DFT results

HSE06 gives TiTa$_{2}$Ru$_{3}$ (No. 123) a mean density of states in a window of roughly ±0.2 eV centred on E$_{F}$ of 0.772 states/eV per atom.

MACE-MPA-0 (machine-learned potential) predicts that NiSnF$_{6}$ (No. 148) (2.5 GPa) has a volume per atom of 13 Å³ per atom. As measured, NiSnF6 (R-3) at ambient pressure has a volume of 13.18 Å³/atom (diffraction).

HSE06 predicts that Mg$_{4}$SiSn (No. 123) has a volume per atom of 23 Å³ per atom.

MACE-MPA-0 (machine-learned potential) gives Ta$_{4}$W$_{5}$ (No. 164) a compression modulus of 312 GPa.

HSE06 predicts that Ta$_{2}$Nb (No. 129) (remark: without LO-TO splitting) has a highest phonon wavenumber at q = 0 (without LO–TO splitting) of 202 cm⁻¹.

LDA+U+SOC predicts that Sc$_{3}$GaO (No. 221) has a mean density of states in a window of roughly ±0.2 eV centred on E$_{F}$ of 0.599 states/eV per atom.

HSE06 gives Mg2CdHgTe4 (P3m1) (remark: without LO-TO splitting) a highest phonon wavenumber at q = 0 (without LO–TO splitting) of 266 cm⁻¹.

HSE06 gives Ga2B2As3Sb (R3m) a calculated electronic band gap of 0.7 eV.

PBEsol predicts that ZnRuAs (No. 129) has a volume per atom of 16 Å³ per atom.

r²SCAN predicts that BeMgZn$_{2}$S$_{4}$ (No. 111) ((100) in-plane biaxial strain of -1.5%, no out-of-plane cell relaxation) (remark: without LO-TO splitting) has a highest phonon wavenumber at q = 0 (without LO–TO splitting) of 510 cm⁻¹.

LDA predicts that CaWO$_{4}$ (No. 88) (shear strain of +2.25% between the [001] and [110] directions) has a calculated electronic band gap of 4.1 eV.

MACE-MPA-0 (machine-learned potential) gives CsGeSbI6 (P312) (remark: without LO-TO splitting) a highest phonon wavenumber at q = 0 (without LO–TO splitting) of 177 cm⁻¹.

HSE06 gives Cu$_{6}$AlGe (No. 187) a mean density of states in a window of roughly ±0.2 eV centred on E$_{F}$ of 0.244 states/eV per atom.

LDA predicts that C15 NbCr2 (Fd-3m) has a volume per atom of 13 Å³ per atom. In experiments on NbCr2 (Fd-3m), the volume is 14.13 Å³/atom (diffraction).

r²SCAN predicts that B$_{3}$Sb$_{2}$P (No. 36) has a volume per atom of 16 Å³ per atom.

GFN1-xTB (tight binding) predicts that Sn$_{9}$Si (No. 160) (ε$_{biax}$ = +3% in the (0001) plane) has a softest optical mode frequency at q = 0 (negative if unstable) of 21.13 cm⁻¹.

r²SCAN predicts that Ti$_{2}$Pd$_{2}$GeSi (No. 160) has an orientationally averaged effective hole mass (harmonic average) of 0.824 m_e.

MACE-MPA-0 (machine-learned potential) predicts that YAsO$_{3}$ (No. 160) has an enthalpy of formation of -2.5 eV per atom.

PET-OMAD-S (machine-learned potential) gives BaSnZnSb$_{2}$ (No. 36) (1 GPa) a softest optical mode frequency at q = 0 (negative if unstable) of 41.91 cm⁻¹.

r²SCAN predicts that MgLa2TlN (P4/mmm) has a volume per atom of 24 Å³ per atom.

r2SCAN+SOC predicts that Rb$_{2}$LiBi (No. 63) (remark: doubtful) has an orientationally averaged effective hole mass (harmonic average) of 1.729 m_e.

r2SCAN+SOC gives Cu$_{2}$IrMg (No. 123) a mean density of states in a window of roughly ±0.2 eV centred on E$_{F}$ of 0.516 states/eV per atom and an average v$_{F}$ of 5.015 10⁵ m/s.

r²SCAN predicts that β-NbH has a density of 7.514 g/cm^3, an average nearest-neighbour interatomic distance of 1.931 Å, a lattice parameter a of 3.501 Å, a lattice parameter b of 4.823 Å, a lattice constant c of 4.916 Å and an avg. NN distance at the Nb site (4 neighbors) of 1.931 Å. When NbH (phase not stated) is measured, the density is 7.6 g/cm³.

CHGNet 0.3.0 (machine-learned potential) predicts that Fe$_{5}$NiGa$_{2}$ (No. 139) ((100) in-plane biaxial strain of -3%, no out-of-plane cell relaxation) (remark: without LO-TO splitting) has a highest phonon wavenumber at q = 0 (without LO–TO splitting) of 247 cm⁻¹.